compound	symmetry	system	lab value	theory	remark	calculated band-gap energy [eV]
V3PtN	Pm-3m	-	-	HSE06	-	0.0
LaNiRuSi2	I-4m2, no. 119	on the lattice of LaNiRuGe2	-	BLYP	-	0.0
Ti2CuGe	P4/mmm, no. 123	-1% biaxial strain in the (001) plane	-	HSEsol	-	0.0
ordered MgIn1.5Ga0.5O4	R-3m, no. 166	-3.6% biaxial strain in the (11-20) plane, other dimensions held	-	HSE06	-	4.1
InGa4P5	R3m	+1% uniaxial strain along [0001]	-	HSE06	-	2.0
rubidium hexachlorozirconate	R-3, no. 148	+3.6% biaxial strain in the (11-20) plane	-	HSEsol	doubtful: the cells may differ in a second way, such as a distortion that only some of them made, so their differences needn't come from the stated change	4.8
zinc blende magnesium telluride	-	+1% uniaxial strain along [001]	unstrained MgTe (F-43m): band gap 3.6 eV	HSE06	-	3.2
CuAgB2S2Se2	C2, no. 5	-0.8% biaxial strain in the (010) plane	-	HSE06	-	2.7
Cs2PbCl3I	I4mm, no. 107	-	-	HSE06	-	3.3
Ag5Cu3	P4/mmm, no. 123	-	-	HSE06	-	0.0
Cs3F2Br	P-3m1, no. 164	-	-	r2SCAN	-	4.8
ordered CsSr0.5Ca0.5Cl3	Fm-3m, no. 225	-	-	HSE06	-	6.5
ordered Mg0.2Cd0.2Zn0.6Se	R3m, no. 160	on the lattice of MgCdZn3S5	-	DD-RSH-CAM	-	3.1
LuAlCO	P63mc, no. 186	on the lattice of ScAlCO	-	PBEsol	-	1.2
tetradymite (Bi2Te2S)	R-3m, no. 166	-1% uniaxial strain along [11-20]	unstrained Bi2Te2S (R-3m): band gap 0.22 eV (polycrystal, from the Seebeck coefficient against temperature)	HSE06	-	0.8
SnBiTe3	R-3, no. 148	-	-	DD-r²SCANH	-	0.7